{"formula": "AlBiO3", "sg": "No. 160", "xc": "PBE+D3(BJ)", "static dielectric constant": 51.4, "experiment": "AlBiO3 (rhombohedral, R3c): static permittivity = 94.2 (ceramic, 298 K)"}
{"formula": "RbRu4O8", "sg": "I4/m", "xc": "PBEsol", "near-Fermi-level density of states (DOS, window half-width ≈ 0.4 eV) [states/eV per atom]": 0.639}
{"formula": "Au2BeSiC2", "sg": "No. 187", "case": "fixed BeAg2SiC2 cell", "xc": "LDA", "near-Fermi-level density of states (DOS, window half-width ≈ 0.2 eV) [states/eV per atom]": 0.367}
{"formula": "cubic calcium titanium oxide", "sg": "No. 221", "xc": "MACE-MPA-0 (machine-learned potential)", "VRH shear modulus G [GPa]": 101.2, "polycrystalline Young's modulus (Hill) [GPa]": 255.7, "C11 [GPa]": 332.5, "C12 [GPa]": 104.1, "C44 [GPa]": 93.31, "experiment": "CaTiO3 (Pnma): shear modulus = 106 GPa (ultrasonic interferometry)"}